Simulation summary

When Cd7 Mg1 O8 (space group P3m1, #156) is calculated with r2SCAN, the electronic permittivity by r2SCAN is 5.67.
We ran r2SCAN on Ta2Pd3Se8 (space group Pbam) and found that its volume is 24 Å³/atom.
When Ca2 H1 Sb1 (space group P4/nmm, #129) is calculated with r2SCAN, the bulk modulus is 45 GPa.
We ran r2SCAN on Ca3Ni4Si4 (space group I-43m) and found that its elongation of the equilibrium shape is 1, its flatness of the equilibrium shape is 1, its share of the equilibrium shape on its main form of face is 39 %, its mean surface energy of the equilibrium shape is 1.34 J/m², its formation energy of a 5 nm particle is -0.444 eV per atom and its sphericity of the equilibrium shape is 0.98.
We ran r2SCAN on BaPt3Ga5 (space group Cmcm) and found that its formation energy is -0.7 eV/atom.
When orthorhombic BiB$_3$O$_6$ is calculated with r2SCAN, the bulk modulus is 149 GPa. In experiments on BiB3O6 (C2), the bulk modulus is 38 GPa (high-pressure powder XRD).
We ran r2SCAN+rVV10 on Cd4 Ga5 K1 S12 (space group P1, #1) and found that its shear modulus is 18 GPa and its Young's modulus is 48 GPa.
We ran r2SCAN on a neutral N vacancy in K3BN2 (space group P21/c) and found that its change of the net moment by a vacancy is 1 μB.
When Cd1 Mg1 O2 (space group P3m1, #156) is calculated with r2SCAN, the depth of the self-trapped hole's level is 0.60 eV and the hole self-trapping energy is 0.14 eV.
When B33 ZrPt is calculated with r2SCAN+rVV10, the bulk modulus is 183 GPa.
We ran r2SCAN+rVV10 on In1 Rb1 (space group R$\bar{3}$m, #166) and found that its magnetic moment is 0.0 μB/atom.
When Ag1 Nd2 Se1 (space group Cmcm, #63) is calculated with r2SCAN+rVV10, the formation energy is -1.2 eV/atom.
When Mg1 Te5 Zn4 (space group I$\bar{4}$, #82) is calculated with HSE06, the formation energy is -0.7 eV/atom.
We ran r2SCAN on Ce5 Si3(10$\bar{1}$2) (space group P6$_3$/mcm, #193) and found that its work function is 3.0 eV.
We ran HSE06 on Al1 As4 In3 (space group P$\bar{4}$3m, #215) and found that its calculated band gap is 1.0 eV.
We ran PBEsol on As3 Ca2 Pd4(114) (space group I$\bar{4}$m2, #119) and found that its work function is 4.2 eV.